Ti2Co3NiAl10 (Amm2), +1.6% uniaxial strain along [010] | r2SCAN-L | near-Fermi-level density of states (DOS, window half-width ≈ 0.4 eV): 0.470 states/eV per atom
Ga3PdNi2Mg3 (P-6, #174) | optPBE-vdW (remark: doubtful: it relaxed to a cell whose proportions differ from the given one's by over 8%) | near-Fermi-level density of states (DOS, window half-width ≈ 0.2 eV): 0.455 states/eV per atom
C19H15NO6S4 (P-1, #2), under 0.5 GPa pressure | SCAN+rVV10 | atomic volume: 10.1 Å3/atom; vs experiment: C19H15NO6S4 (P-1) at ambient pressure: volume 11.40 Å³/atom (300 K, diffraction)
C16H4F6P2Te2 (P-1, #2) | rVV10 (remark: doubtful) | electron band mass: 5.21 mₑ